crystal, symmetry, system, method, remark, volume [Å³ per atom], measured
strontium oxide, P4/nmm, -, rev-vdW-DF2, -, 16.7, "SrO (Fm-3m): volume = 17.19 Å³/atom (298 K, diffraction)"
CsCl-type PdMg, Pm-3m, -, PBE, -, 16.1, volume = 15.19 Å³/atom (diffraction)
ordered TiGe0.5Si1.5, C2, "(001) biaxial strain, ε = -1.5%", PBEsol, -, 13.9, -
MgSnO3, R32, -1.2% uniaxial strain along [11-20], LDA, -, 11.0, -
TiGeO4, P-42_1m, "(001) biaxial strain, ε = -0.75%", rigid-ion Morse (force field), -, 9.8, -
ZrTiWC, P-6m2, -, PET-OMat-S (machine-learned potential), -, 15.0, -
CaAg2O2, I4_1/amd, -, PBEsol, -, 15.1, -
L10 FePd, P4/mmm, -, PBE, -, 13.9, -
Hg3SSeTe, P3m1, "(0001) biaxial strain, ε = -0.8%", PBE, -, 31.2, -
SiWO5, I4mm, P = 15 GPa, PET-OMat-S (machine-learned potential), -, 13.9, -
Fe2GeO5, Cmc2_1, -, PBE+U, -, 11.2, -
Ga4Al2P5As, Pmm2, at 2 GPa, MACE-MPA-0+D3(BJ) (machine-learned potential), -, 20.2, -
Ta2NbMo2C5, I4/mmm, "(001) biaxial strain, ε = -1%", PBE, -, 10.8, -
AuSb4, Ccce, -, revPBE+D3(BJ), -, 25.8, -
NaCl-type magnesium selenide, -, "(111) biaxial strain, ε = +2.4%", MACE-MPA-0 (machine-learned potential), -, 21.5, -
Pb2ZrTaO6, P4/mmm, "(001) biaxial strain, ε = -0.75%", PBEsol, -, 13.6, -
MnCo7, P4/mmm, +4.5% uniaxial strain along [100], PET-OMat-S (machine-learned potential), -, 11.2, -
ordered Hf0.25Zr0.75N, C2/m, [100] axis strained uniaxially by -1%, r2SCAN, -, 11.9, -
ordered Sn1.5Ge1.5N4, R3, -, vdW-DF-C09, -, 13.1, -
Pb4Sn2S4TeSe, Amm2, -, PBE, -, 29.6, -
lutetium fluoride, P-3m1, -, PBE+D3, -, 14.2, -
In2AlP2Sb, Imm2, +1.5% biaxial strain in the (100) plane, PBEsol, -, 27.0, -
LiTiO2, R-3m, -, PBEsol, -, 10.9, -
rocksalt lithium chloride, -, -, r2SCAN, -, 16.5, volume = 17.00 Å³/atom (diffraction)
ScGaS3, P3m1, -, MACE-MPA-0+D3(BJ) (machine-learned potential), -, 21.0, -
Al5GaSb6, P31m, -, PET-MAD-S 1.6 (machine-learned potential), -, 29.4, -
AlB3N4, P-6m2, -, PBE+D3(BJ), -, 10.3, -
Ta3WN4, Imm2, +1% biaxial strain in the (010) plane, PBEsol, -, 10.7, -
ZrTiSi2, Pmmm, at 12 GPa, PBEsol, -, 14.6, -
Ga2GeSiO7, Cm, -, PBE, -, 11.5, -
ordered In0.6Al0.4N, I-4m2, -, PBEsol, -, 13.3, -
CaCu5-type lanthanum pentanickel, -, P = 8 GPa, LDA, doubtful, 12.7, LaNi5 (P6/mmm) at ambient pressure: volume = 14.42 Å³/atom (diffraction)